Calculated properties

When In2AlGaP2Sb2 (Cm) (-0.8% biaxial strain in the (010) plane) is calculated with r²SCAN, the strain energy is 1.393 meV atom⁻¹ and the mean in-plane stress σ∥ (positive = tensile) is -1.036 GPa.
We ran GGA-PBEsol on K2LiAgThO4 (Cm) (remark: doubtful) and found that its directionally averaged hole effective mass (harmonic mean) is 3.854 mₑ.
As measured, VRh (P4/mmm) has a volume of 13.58 Å³/atom (diffraction). When VRh (Pmma) is calculated with HSE, the volume per atom is 13.3 A^3/atom.
When WP (P-6m2) is calculated with HSE, the density of electronic states g(E) within roughly 0.2 eV on either side of the Fermi level is 0.311 states/eV per atom and the mean magnitude of the group velocity on the Fermi surface is 8.110 10⁵ m/s.
When AlBiSe (P2_1/m) (-1.2% uniaxial strain along [010]) is calculated with rVV10 (remark: without LO-TO splitting), the highest Γ-point phonon frequency is 367 cm-1.
We ran r2SCAN-L on CaPdN (P4/mmm) and found that its heat of formation is -0.64 eV per atom.
When MgScCu3Ag (R3m) is calculated with GGA-PBEsol, the frequency of the lowest Γ-point optical mode (negative values denote imaginary frequencies) is 80.97 cm-1.
We ran GGA-PBEsol on Pb6SeTe5 (C2/m) and found that its a-axis lattice constant is 7.821 Å, its lattice parameter b is 13.55 Å, its lattice parameter c is 7.828 Å, its crystal density is 8.324 g/cc, its mean nearest-neighbour (NN) spacing is 3.139 Å and its conventional unit cell angle β is 109.5 °.